Calculated properties

| Crystal | Symmetry | Functional | Result | measured |
|---|---|---|---|---|
| Al1 B1 Ca1 O4 | Ccc2, #37 | r2SCAN+U, at the ground state's structure | Ce(III) 5d level depth below EC (est.) 0.74 eV | - |
| Ag1 Al1 Si1 Te4 | I4̄, #82 | DD-RSH-CAM with spin-orbit coupling | calculated Eg 1.99 eV | - |
| Ga4(OH)8Cl3F | P1 | r²SCAN | V/N 11.5 Å^3/atom | - |
| half-Heusler HfPdSn | F-43m | r²SCAN | V/N 21.0 Å^3/atom | volume = 20.83 Å³/atom (diffraction) |
| Ge1 Ru1 Ti1 | Pnma, #62 | r²SCAN | rigidity modulus 49 GPa; modulus of elasticity in tension 136 GPa | - |
| Hf1 S3 Sn1 | P2₁/m, #11 | r2SCAN+rVV10 | compression modulus 24 GPa | - |
| Al5 Ga1 Se6 | C2/m, #12 | r2SCAN+rVV10 | V/N 25.0 Å^3/atom | - |
| Al7 Dy6 Ni16 | Fm3̄m, #225 | r²SCAN | rigidity modulus 62 GPa; modulus of elasticity in tension 160 GPa | - |